Calculated properties

HfZrSi2O8 (I-4), +1.2% biaxial strain in the (001) plane by DFT (r2SCAN) (remark: without LO-TO splitting) → ω_max(Γ) 871 cm-1; vs lab value: unstrained HfZrSi2O8 (alloy, I41/amd): highest zone-centre phonon 1014 cm⁻¹ (Raman spectroscopy)
rhombohedral FeO₃V (R3) by DFT (r2SCAN) → magnetic moment per atom 0.39 μB per atom; vs lab value: FeO3V (phase not stated): saturation moment per atom 0.03 μB (4.2 K, at 11 kG, weak net moment, vibrating coil magnetometer)